Computed values

1. YZrSb (P4/nmm): DFT (PBEsol) density of states within about 0.2 eV of the Fermi energy 0.921 states/eV per atom, GH 39.10 GPa, VRH-averaged elastic modulus E 102.5 GPa, c11 112.1 GPa, c12 86.28 GPa, c13 62.16 GPa
2. CdSn₂I₆ (C2/m), ε_[100] = -0.5%, uniaxial: rVV10 (remark: without LO-TO splitting) highest phonon wavenumber at q = 0 (without LO–TO splitting) 131 1/cm
3. Rh3ZnGa2 (P4/mmm): hybrid DFT (HSE06) c33 316.1 GPa, c44 102.4 GPa, Poisson's ratio (Hill) 0.295, aggregate compressional wave velocity VP 5.613 km/s, polycrystalline transverse sound velocity 3.026 km/s, θD^el 423.4 K
4. monoclinic Ga₂S₃ (Cc): AK13 calculated smallest valence-to-conduction band gap at the same k-point 3.047 eV [measured: band gap = 3.05 eV (monoclinic, single crystal, 300 K, thermoreflectance)]
5. Sc₃NiAl₅ (P-62m): r2SCAN-L volume 17.4 Å³ per atom
6. LiAuH₂ (R-3m): DFT (r2SCAN) CBM effective mass 0.11 m_e
7. NbMoB₂ (Amm2): r2SCAN+SOC formation enthalpy -0.70 eV atom⁻¹
8. Zn₃Ga₂Se₆ (R3), under uniaxial strain of +2% in the [0001] direction, other dimensions fixed: DD-r2SCANH calculated smallest valence-to-conduction band gap at the same k-point 2.584 eV
9. SrCaAg₂Au₂Si₄ (C222): DFT (PBEsol) lowest zone-center optical phonon frequency (negative if imaginary) 66.33 1/cm
10. Zr₅NbC₂N₄ (P-6m2): r2SCAN+SOC volume 12.1 Å³ per atom
11. Hg₃NI₃ (Pm): HISS+SOC calculated smallest valence-to-conduction band gap at the same k-point 1.035 eV
12. Be₄TeSe₃ (Amm2): GFN1-xTB (tight binding) enthalpy of mixing ΔH_mix from the P42/mnm end members BeSe and BeTe 34.75 meV atom⁻¹
13. TiGeO₄ (Cmmm): DFT-LDA calculated smallest valence-to-conduction band gap at the same k-point 1.216 eV
14. La₂Cu₂GeSn (P-6m2): DFT (PBEsol) c33 89.74 GPa, c44 48.55 GPa, ħω_p (directional average) 2.283 eV, unscreened plasma energy in the basal plane 2.661 eV, Drude plasma energy ħω_p along the c axis 1.213 eV, orientationally averaged ρλ figure of merit 44.10 10⁻¹⁶ Ω m²
15. Fr2AuScBr2Cl4 (I4/mmm): r2SCAN+SOC formation enthalpy -1.86 eV atom⁻¹
16. Cr₂Mn₃Al (P4/mmm): MACE-MPA-0 (machine-learned potential) GH 108.3 GPa, VRH-averaged elastic modulus E 261.9 GPa, c11 257.0 GPa, c12 86.98 GPa, c13 84.75 GPa, c33 329.5 GPa
17. BaSeBr (Immm), ε_[010] = -1.5%, uniaxial: DFT-LDA volume 33.7 Å³ per atom
18. TaTiSi₂P₂ (P4mm): PET-OMAD-S (machine-learned potential) GH 108.0 GPa, VRH-averaged elastic modulus E 263.6 GPa, c11 278.2 GPa, c12 107.5 GPa, c13 78.63 GPa, c33 329.4 GPa
19. PdSi (P4/nmm): HSE12s density of states within about 0.2 eV of the Fermi energy 0.203 states/eV per atom, average band velocity magnitude at EF 9.113 10⁵ m/s
20. Hf₂CrN (Immm): DFT (r2SCAN) (remark: doubtful: the run may have ended in a false, metastable or unconverged electronic or spin state) lowest zone-center optical phonon frequency (negative if imaginary) 127.9 1/cm
21. HfCrSi₂C₄ (P3m1): hybrid DFT (HSE06) formation enthalpy 0.11 eV atom⁻¹
22. LiAuTe (P63mc): PBEsol+D3(BJ) (remark: without LO-TO splitting) highest phonon wavenumber at q = 0 (without LO–TO splitting) 265 1/cm
23. Ti3MoCuNi (I4/mmm), +2% biaxial strain in the (110) plane: r2SCAN+rVV10 volume 14.6 Å³ per atom
24. MgBe₃Se₃Te (Pmm2): TPSSh calculated electronic band gap 2.79 eV
25. AlGaSnI₆ (R3), ε_[1-100] = +1%, uniaxial: rVV10 lowest zone-center optical phonon frequency (negative if imaginary) 26.05 1/cm
26. PtCu2Al (I-4m2), on the lattice of PtNi2Al: DFT (r2SCAN) lowest zone-center optical phonon frequency (negative if imaginary) 126.0 1/cm
27. Au₈SnSi (P-42m): WC volume 19.4 Å³ per atom
28. TaPdS₂ (R-3m): DFT (r2SCAN) in-plane ρλ product 17.55 10⁻¹⁶ Ω m², ρ0 × λ (∥ c) 43.41 10⁻¹⁶ Ω m²
29. Fr₂CuAgTiTe₄ (C222): DFT (PBEsol) mh* (harmonic average over directions) 0.880 m_e, GH 14.16 GPa, VRH-averaged elastic modulus E 35.47 GPa, maximum phonon frequency at Γ (simulation cell) 282.9 1/cm, enthalpy of mixing ΔH_mix from the C222 end members Fr₂Cu₂TiTe₄ and Fr₂Ag₂TiTe₄ -0.091 meV atom⁻¹, Poisson's ratio (Hill) 0.253
30. Ga₄NAs₂Sb (I-42m), at a pressure of 1 GPa: GLLB-SC calculated smallest valence-to-conduction band gap at the same k-point 0.736 eV
31. Li₂CdSnBr₆ (R3): DFT (r2SCAN) unit-cell parameter a 7.045 angstrom, c-axis lattice parameter 19.33 angstrom, crystal density 4.344 g cm⁻³, mean distance to the closest neighbouring atom 2.732 angstrom
32. Rb₂MnCl₄Br₂ (I4/mmm): PET-OMat-S (machine-learned potential) volume 30.7 Å³ per atom